crystal & symmetry & system & method & remark & average volume per atom [Å^3/atom] & measured \\
\hline
half-Heusler NaMgP & - & - & DFT-r2SCAN & - & 21.0 & - \\
monoclinic SnGeSTe & Cm & - & PET-MAD-S 1.6 (machine-learned potential) & - & 27.3 & - \\
ZrTiZn2Si4 & P4mm & - & r2SCAN+SOC & - & 15.0 & - \\
hexagonal AlCo6P4 & P-6m2 & - & DFT-HSE06 & - & 10.8 & - \\
rhombohedral In4AlAsSb4 & R3m & - & DFT-PBEsol & - & 32.2 & - \\
rhombohedral CsInS2 & R-3m & - & PET-OMAD-S (machine-learned potential) & - & 26.2 & - \\
BaSrF2Br2 & P4mm & - & MS1 & - & 24.3 & - \\
orthorhombic ZnHg3Se2Te2 & Cmm2 & - & revM06 & - & 30.6 & - \\
In3Al2PSb4 & R3m & - & PET-OMat-S (machine-learned potential) & - & 31.8 & - \\
rhombohedral GeSe & R-3m & - & DFT (LDA) & - & 21.9 & GeSe (Pnma): volume 22.57 Å³/atom (diffraction) \\
Cd4Zn2Se3STe2 & C2 & - & DFT-r2SCAN & - & 28.0 & - \\
MgWPd6 & P4/mmm & - & DFT-r2SCAN & - & 15.0 & - \\
tetragonal Ag4Sn & I4/m & - & DFT-r2SCAN & - & 18.5 & - \\
ZnIn3PTeSe3 & P1 & - & PET-MAD-S 1.6 (machine-learned potential) & - & 28.4 & - \\
NiZnAl & P42/mmc & - & SevenNet-0 (machine-learned potential) & - & 15.0 & - \\
orthorhombic RbO2Cl & Cmcm & - & SevenNet-l3i5 (machine-learned potential) & doubtful: it relaxed to a cell whose proportions differ from the given one's by over 8% & 22.3 & - \\
tetragonal AgCu2Br4 & I-4 & - & PET-OMat-S (machine-learned potential) & - & 28.0 & - \\
orthorhombic Nb2C & Pnnm & - & DFT-r2SCAN & - & 14.0 & - \\
LaFeAl4Ge2 & R-3m & - & optPBE-vdW & - & 19.9 & - \\
Cs2SrF4 & I4/mmm & at 2 GPa & r2SCAN+D4 & - & 22.6 & - \\
SrAl2Te4 & P4/nbm & - & PET-OMAD-S (machine-learned potential) & - & 31.9 & - \\
BaRh2Sb & R-3m & - & DFT-HSE06 & - & 24.4 & - \\
Ca4S3Se & P4/mmm & at 1 GPa & WC & - & 22.8 & - \\
orthorhombic CaMgAgLa & Imm2 & - & DFT-r2SCAN & - & 28.6 & - \\